First-principles data

Task: estimate the r2SCAN result for tetragonal Cs4OI2 (space group #139).
Answer: calculated smallest direct gap 1.256 eV

Task: estimate the HSE06 result for trigonal francium rubidium silver telluride FrRbAg2Te2 (space group #164) (pressurized to 1.5 GPa).
Answer: calculated bandgap energy 1.34 eV

Q: What does evGW0@PBEsol give for AlB2N3 (space group Cmc21)?
A: The calculated smallest direct gap is 6.479 eV.

Q: What does rMS-RPBEl give for orthorhombic ordered Ga0.2Al0.8P0.2As0.8 (space group #44) (pressurized to 1.5 GPa)?
A: The volume is 22.5 Å³ per atom.

Task: estimate the HSE06 result for BaAu2GaGe (space group I-4m2) (-1.5% biaxial strain in the (110) plane).
Answer: volume 23.1 Å³ per atom

Task: estimate the r2SCAN result for monoclinic Li2BiSbSe4 (space group #10).
Answer: formation enthalpy -0.76 eV per atom

Task: estimate the PBEsol result for orthorhombic strontium bismuth indium sulfide Sr2BiInS5 (space group #36).
Answer: ε_∞ (isotropic average) 7.591 and long-wavelength refractive index n_∞ averaged over polarisation directions 2.755

In experiments on Co3Si (phase not stated), the band gap is 0 eV (metallic, no gap).
Q: What does MGGAC give for cubic cobalt silicide Co3Si (space group #221)?
A: The calculated bandgap energy is 0.00 eV.

Q: What does r2SCAN give for monoclinic B5P2AsBi2 (space group #5)?
A: The volume is 15.1 Å³ per atom.

Task: estimate the HSE06 result for Mg4TaNbN6 (space group Cm) (+2.4% biaxial strain in the (100) plane, other dimensions held).
Answer: calculated bandgap energy 3.83 eV

Task: estimate the HSE06+D3 result for monoclinic ZrS2Br2 (space group #12) (+2% (001) biaxial strain, out-of-plane dimension fixed) (remark: without LO-TO splitting).
Answer: ω_max(Γ) 575 cm-1

Task: estimate the PBEsol result for orthorhombic Ta5V intermetallic (space group #65) ((010) biaxial strain, ε = +2.25%) (remark: without LO-TO splitting).
Answer: ω_max(Γ) 211 cm-1

Q: What does r2SCAN+D4 give for monoclinic ordered Al2Se0.5S2.5 (space group #8) (remark: doubtful)?
A: The m_h* (harmonic average over directions) is 0.570 m_e.

Q: What does HSE06 give for orthorhombic Ga3BP3As (space group #38) (keeping the Ga3BP3Sb lattice)?
A: The calculated bandgap energy is 1.55 eV.

Task: estimate the r2SCAN+D3(BJ) result for tetragonal Na2HOCl (space group #99).
Answer: formation enthalpy -1.74 eV per atom

Task: estimate the r2SCAN result for MgCd3Te2S2 (space group Fmm2).
Answer: formation enthalpy -0.82 eV per atom

Task: estimate the LAK result for orthorhombic ruthenium aluminum silicide Ru4Al3Si (space group #47).
Answer: formation enthalpy -0.76 eV per atom

Q: What does PBEsol give for tetragonal SrCaZn intermetallic (space group #129)?
A: The volume is 33.2 Å³ per atom.

When MgSnN2 (alloy, Fm-3m) is measured, the band gap is 2.3 eV.
Task: estimate the LAK result for tetragonal magnesium tin nitride (space group #141).
Answer: calculated bandgap energy 2.64 eV

Task: estimate the HSE12 result for cubic CoMn7 intermetallic (space group #225) (keeping the CoNi7 lattice) (remark: doubtful).
Answer: lowest zone-center optical phonon frequency (negative if imaginary) -287.7 cm-1

Q: What does r2SCAN give for tetragonal Ba2ScO3Cl (space group #129)?
A: The volumetric mass density is 5.095 g/cm3, the mean NN distance is 2.380 Å, the unit cell dimension a is 4.201 Å, the lattice parameter c is 14.89 Å and the average distance from the Sc site to its 5 nearest neighbors is 2.092 Å.

When MnTe2 (Pa-3) is measured, the highest zone-centre phonon is 183 cm⁻¹ (single crystal, polarised Raman scattering).
Q: What does r2SCAN+rVV10 give for trigonal manganese ditelluride (space group #164) (remark: without LO-TO splitting)?
A: The ω_max(Γ) is 228 cm-1.

Task: estimate the r2SCAN result for monoclinic CdZn2SSe2 (space group #8) (+1% strain applied along the [100] axis).
Answer: maximum first-shell bond length around cadmium 2.655 Å and strain averaged over the two transverse directions -0.279 %

Q: What does r2SCAN give for Sc2CF2 MXene (space group P-3m1) (on the lattice of In2CF2)?
A: The mean NN distance is 2.322 Å and the average distance from the Sc site to its 7 nearest neighbors is 2.363 Å.